Computed values

Ca2Ti2SnSiO10 [C2] | GGA-PBEsol | E_form -2.8 eV per atom
Cd₃Hg₃Se₂Te₂S₂ [Cm] | GGA-PBEsol | V/N 29 Å³/atom
ordered Cd₀.₂₅Zn₀.₇₅O [Pmm2] | GGA-PBEsol | V/N 13 Å³/atom
Ni₁₀SnSb [C2/m] | PET-OMat-S (machine-learned potential) | isotropic aggregate VS 2.621 km s⁻¹ | θD^el 381.0 K
LaRhAl₅ [P4/mmm] | GGA-PBEsol | density of electronic states g(E) within roughly 0.2 eV on either side of the Fermi level 0.256 states/eV per atom | isotropic shear modulus μ (Hill approximation) 64.06 GPa | VRH Young's modulus 156.2 GPa | stiffness matrix element C11 184.8 GPa | stiffness matrix element C12 43.12 GPa | stiffness matrix element C13 46.57 GPa
MgCd₂Zn₃Te₆ [Cm] | HSE | calculated direct band gap 1.837 eV
CdTl₄Sb₄Te [R3m] | vdW-DF2 (remark: without LO-TO splitting) | highest Γ-point phonon frequency 130 cm^-1
M-type LuTaO4 [C2/c] | r²SCAN | V/N 12 Å³/atom [measured: LuTaO4 (P2/c): volume = 11.92 Å³/atom (diffraction)]